DFT results

CsTi9AlSn2Sb4 (P-6m2, No. 187) | r2SCAN+rVV10 | K0: 39 GPa
WBSe3 (P-3m1, No. 164) | HSE | theoretical direct gap Eg^dir: 2.11 eV | theoretical Eg^SOC: 1.63 eV
CaAl4SiN6 (P21), (10-1) surface | r²SCAN | surface energy per unit area: 1.81 J m-2
In2Ga4O9 (P6_3/mcm, No. 193) | r²SCAN | theoretical band gap: 2.27 eV
Ta2MoN3 (P-62m, No. 189), isolated Cu solute atom | r²SCAN | E_sol(Cu): 0.28 eV | E_sol(Cu) at the solubility limit: 0.28 eV | volume change per Cu solute atom: -2.4 Å^3 | ΔH_sol(saturation) − ΔH_sol(elemental reference): 0.00 eV
(11-2) K2PbSnBr2Cl4 surface (P2_1/c, No. 14) | r2SCAN+rVV10 (remark: perhaps lowered by a distortion) | surface energy per unit area: 0.21 J m-2
elpasolite Cs2NaLuCl6 (Fm-3m, No. 225) | DD-RSH-CAM with spin-orbit coupling | theoretical band gap: 9.02 eV
YNi3 (P3m1, No. 156) | r²SCAN | cell volume per atom: 14.1 Å3/atom [measured: YNi3 (R-3m): volume = 14.57 Å³/atom (diffraction)]
Li2ZnSiTe4 (I-4, No. 82) | HSE | theoretical direct gap Eg^dir: 2.64 eV | theoretical Eg^SOC: 2.12 eV
GaAlSe3 (Cc) | r2SCAN+rVV10 | K0: 37 GPa
Ca3Cd2As2Se2 (R-3m, No. 166), neutral v_Se, Se-rich | r2SCAN+rVV10 | defect formation energy: 5.19 eV
(13-1) Cu2HfO3 surface (Cm, No. 8) | r²SCAN | surface energy per unit area: 0.90 J m-2